Simulation summary

Mn2P (space group P63/mmc) by revTPSS (remark: doubtful: it relaxed to a cell whose proportions differ from the given one's by over 8%) -> computed band-gap energy 0.00 eV; vs expt.: Mn2P (P-62m): band gap 0 eV (a metal, no gap)